Computed values

In2GaSb3 (I-4m2) by PET-OMat-S+D3(BJ) (machine-learned potential) → formation enthalpy -0.04 eV per atom
MoW2O9 (P-3m1) by DFT (PBEsol) → formation enthalpy -2.11 eV per atom
ordered Hf₀.₂Zr₀.₄Ti₀.₄N (Immm) by DFT (PBEsol) → formation enthalpy -1.92 eV per atom
lithium silver nitride (Li₇Ag₂N₃) (R3̄m) by DFT (PBE) → formation enthalpy -0.26 eV per atom
Al₄AsPS₃ (P6̄m2) by DFT (PBE) → formation enthalpy -0.45 eV per atom
Ga₅AlSb₅P (Cm) by DFT (PBE) → formation enthalpy -0.18 eV per atom
demicheleite-(I) (bismuth sulfoiodide) by DFT (PBEsol) → formation enthalpy -0.53 eV per atom [experiment: formation enthalpy -116.3 kJ/mol, or -0.4018 eV/atom (powder, 298 K, decomposition pressure measurements)]
TiW₃ intermetallic (Fm3̄m) by DFT (PBEsol) → formation enthalpy -0.08 eV per atom
lead(II) oxide (P4/nmm) by MACE-MPA-0 (machine-learned potential) (remark: doubtful: it includes the strain energy of another functional's geometry) → formation enthalpy -1.24 eV per atom [experiment: formation enthalpy -219 kJ/mol, or -1.135 eV/atom (litharge, 298 K)]
cesium silver oxide (CsAgO) (I4/mmm) by MACE-MPA-0 (machine-learned potential) → formation enthalpy -0.87 eV per atom
NiAs2 (Fm-3m) by DFT (PBEsol) → formation enthalpy -0.17 eV per atom
BiSbS₃ (R3m) by PBE+D3(BJ) → formation enthalpy -0.41 eV per atom
ordered CoGe₀.₅Si₀.₅ (P2₁) by DFT (PBEsol) (remark: doubtful: it includes the strain energy of another functional's geometry) → formation enthalpy -0.49 eV per atom
WMoO6 (Amm2) by DFT (PBE) (remark: doubtful: it includes the strain energy of another functional's geometry) → formation enthalpy -1.98 eV per atom
ordered Mg₀.₅Zn₀.₅SnO₃ (R3) by PBE+D3(BJ) (remark: doubtful: it includes the strain energy of another functional's geometry) → formation enthalpy -1.87 eV per atom
TiSiN2O (Cm) by SevenNet-0+D3(BJ) (machine-learned potential) → formation enthalpy -1.77 eV per atom
ordered GeS₀.₅Se₀.₅ (P2₁/m), freestanding sheet, 1 layer by DFT (LDA) (remark: doubtful: it includes the strain energy of another functional's geometry) → formation enthalpy -0.16 eV per atom
ordered Sc₀.₅Al₀.₅N (Pna2₁) by DFT (r2SCAN) → formation enthalpy -1.74 eV per atom
scandium gallium oxide (ScGaO₃) (R3c) by DFT (PBEsol) → formation enthalpy -2.74 eV per atom
MgBe₂B₂O₆ (Pnnm) by DFT (PBE) (remark: doubtful: it includes the strain energy of another functional's geometry) → formation enthalpy -2.31 eV per atom
Sb2Se3 (Pnma), sheet, 1 layer by r2SCAN+D4 (remark: doubtful: it includes the strain energy of another functional's geometry) → formation enthalpy -0.19 eV per atom
Cs₂PbSnBr₄Cl₂ (I4/mmm) by PET-MAD-S 1.6 (machine-learned potential) → formation enthalpy -1.60 eV per atom
HfSnS₂Se₂ (P2/m) by DFT (LDA) (remark: doubtful: it includes the strain energy of another functional's geometry) → formation enthalpy -0.91 eV per atom
ordered Pb₂SnS₂Te₀.₅Se₀.₅ (C2) by PET-OMat-S (machine-learned potential) → formation enthalpy -0.46 eV per atom
scandium indium aluminum oxide (ScInAl₂O₆) (Cm) by DFT (PBEsol) → formation enthalpy -2.71 eV per atom
Ca₃SSe₂ (P6̄m2) by revPBE+D3(BJ) (remark: doubtful: it includes the strain energy of another functional's geometry) → formation enthalpy -2.12 eV per atom
hafnium zirconium tungsten carbide (Hf₂Zr₂WC₅) (R3̄m) by DFT (PBE) (remark: doubtful: it includes the strain energy of another functional's geometry) → formation enthalpy -0.80 eV per atom
scandium tantalum boride (ScTaB₂) (Pmn2₁) by PET-MAD-S 1.6 (machine-learned potential) → formation enthalpy -0.78 eV per atom
GaAl₂AsSb₂ (Imm2) by DFT (r2SCAN) → formation enthalpy -0.32 eV per atom
ordered Mg₀.₇₅Zn₀.₂₅S (P4/mmm) by MACE-MPA-0 (machine-learned potential) → formation enthalpy -1.19 eV per atom
PdNb2S3Se3 (Cm), sheet, 1 layer by PBE+D3(BJ) → formation enthalpy -0.70 eV per atom
ZnCdHg8S10 (C222) by PET-MAD-S 1.6+D3(BJ) (machine-learned potential) → formation enthalpy -0.40 eV per atom